{"compound": "TaP (tantalum monophosphide)", "space_group": "P-6m2", "method": "GGA-PBEsol", "remark": "without LO-TO splitting", "ω_max(Γ) [cm⁻¹]": 367, "observed": "TaP (I41md): highest zone-centre phonon 411 cm⁻¹ (single crystal, Raman at room temperature)"}